First-principles data

| Crystal | Symmetry | System | Functional | Remark | Result | expt. |
|---|---|---|---|---|---|---|
| Al4ZnNi2Ti | C2/m, #12 | - | HSE06 | - | density of states within about 0.4 eV of the Fermi level 0.312 states/eV per atom | - |
| GaAlZn2Ag2Se6 | P1, #1 | - | PBEsol | - | shear modulus (Hill average) 21.59 GPa; Young's modulus (Hill average) 57.97 GPa; highest zone-centre vibration of the computed cell 371.6 cm⁻¹; energy of mixing from AgZnGaSe3 and AgZnAlSe3 in the Cm structure 0.372 meV/atom; Poisson's ratio (Hill average) 0.343; longitudinal speed of sound in a polycrystal 4.097 km/s | - |
| Co2BaGe2 | I4/mmm, #139 | (1 0 0) surface, t_film = 9.9 Å | LDA | - | density of states within about 0.2 eV of the Fermi level 0.788 states/eV per atom | - |
| chalcopyrite SnCdAs2 | - | point defect Mg_Sn, site fraction 1/8 | HSE06 | doubtful: it includes the strain energy of another functional's geometry | substitution energy 0.89 eV | - |
| Au5Ni13Li2 | I-4, #82 | two solute atoms far from each other | PBEsol | - | shortest distance between the two Li atoms 4.464 Å | - |
| SnCa2Se4 | Pbam, #55 | (0 1 0) surface, t_film = 11.7 Å | PBEsol | - | ionization energy 5.15 eV | - |
| ZnCu2GeTeSe3 | Cm, #8 | - | r2SCAN | - | mean distance from Te to its 4 nearest neighbours 2.578 Å; mean distance from Se to its 4 nearest neighbours 2.432 Å | - |
| Zr2VC | P63/mmc | - | PBEsol | - | bulk modulus 133 GPa | - |
| TaYO4 | I4_1md, #109 | (1 1 0) surface, t_film = 12.2 Å | HSEsol | - | calculated smallest direct gap 5.010 eV | bulk TaYO4 (C2/c): optical gap = 5.0 eV (single crystal, absorption edge from Tauc plots of polarized transmittance) |
| Al4Ti | I4/m, #87 | - | MACE-MPA-0 (machine-learned potential) | - | volume 15.9 Å³/atom | - |
| GaPtLa2 | P2_1/m, #11 | - | r2SCAN | - | lattice constant a 6.145 Å; lattice constant b 4.400 Å; lattice constant c 8.517 Å | - |
| YbBr2 | Pbca | - | HISS | - | calculated smallest direct gap 3.881 eV | - |
| GaZn2Y3 | P4/mmm, #123 | (1 1 0) surface, t_film = 7.5 Å | r2SCAN | - | mean distance to the nearest neighbour 3.028 Å; distance between the film's outermost nuclei 5.024 Å; shortest distance between two atoms 2.994 Å | - |
| Ni3Pt3Hf2 | P6_3/mmc, #194 | point defect Pt_Hf[0] (site 2 of 2), 48-site supercell | PBEsol | - | density of states within about 0.4 eV of the Fermi level 0.709 states/eV per atom | - |
| AlZn2CaSi | Imm2, #44 | - | r2SCAN | - | density of states within about 0.2 eV of the Fermi level 0.194 states/eV per atom | - |
| PdSc2Si2 | P4/mbm, #127 | (1 0 0) surface, t_film = 9.5 Å | r2SCAN+D3(BJ) | - | surface energy 1.98 J/m2 | - |
| Mg6MnGa2 | - | (10-10) film, about 14 Å thick (on the ordered crystal's own axes), with Al for the outermost Ga | HSE12s | doubtful | work function 3.92 eV | - |
| K3NaZn2Sn2 | Pm | Ca substituting for K (site 3 of 3), 1 in 12 | HSE06 | - | calculated widest gap near the Fermi level 0.375 eV; calculated gap between filled and empty levels 0.000 eV | - |
| V4CrMn | P4/mmm | neutral Mn-on-V antisite (next to 1 Cr, 4 Mn and 9 V), 24-atom cell, from the pure elements | MACE-MPA-0 (machine-learned potential) | - | defect formation energy 0.11 eV | - |
| Zn5Mg3S8 | P3m1, #156 | point defect N_S (site 5 of 8), site fraction 1/24 | LDA | doubtful: it includes the strain energy of another functional's geometry | substitution energy 2.56 eV | - |
| Mo3W5 | P4/mmm, #123 | point defect Va_W[0] (site 2 of 3), 32-site supercell | HSE06 | - | density of states within about 0.4 eV of the Fermi level 0.444 states/eV per atom | - |
| Zn2Cd2MgSe5 | R3m, #160 | (11-20) surface, t_film = 4.1 Å | HSE03 | - | calculated band gap 2.99 eV | - |
| TaLaBa2O6 | R-3, #148 | point defect Pb_La, site fraction 1/4 | HSE06 | - | calculated widest gap near the Fermi level 2.352 eV; calculated gap between filled and empty levels 0.000 eV | - |
| GaInCdO4 | Cm, #8 | point defect H_O (next to 2 Cd, 1 Ga and 1 In), site fraction 1/16 | LDA | doubtful: it includes the strain energy of another functional's geometry | substitution energy 3.40 eV | - |
| Cu3Ag2 | P4/nmm, #129 | point defect Cd_Ag (13-fold site), site fraction 1/16 | rVV10 | - | density of states within about 0.4 eV of the Fermi level 0.293 states/eV per atom | - |
| ZnCuHf | P-62m, #189 | - | PBEsol | - | calculated band gap 0.00 eV | - |
| NiVBaP2 | I-4m2, #119 | (1 0 0) surface, t_film = 7.7 Å | MACE-MPA-0 (machine-learned potential) | - | surface energy 1.14 J/m2 | - |
| ZnGeH6 | R-3, #148 | point defect Cu_Zn, site fraction 1/4 | SCAN | - | density of states within about 0.4 eV of the Fermi level 0.087 states/eV per atom | - |
| ferroelectric NbLiO3 | R3c, #161 | point defect Pd_Li, site fraction 1/14 | optB86b-vdW | doubtful: it includes the strain energy of another functional's geometry | substitution energy 5.31 eV | - |
| FeTlBr4 | Pnna, #52 | (0 0 1) surface, t_film = 15.2 Å | PBEsol | not the ground state | calculated band gap 0.80 eV | - |
| Zn8S5Se3 | R3m, #160 | point defect Va_Zn[0] (site 8 of 8), 48-site supercell | HSE06 | doubtful: the run may have ended in a false, metastable or unconverged electronic or spin state | calculated widest gap near the Fermi level 2.422 eV; calculated gap between filled and empty levels 0.000 eV | - |
| Zr2ThO6 | C2/m, #12 | - | SG4 | - | calculated band gap 4.41 eV | - |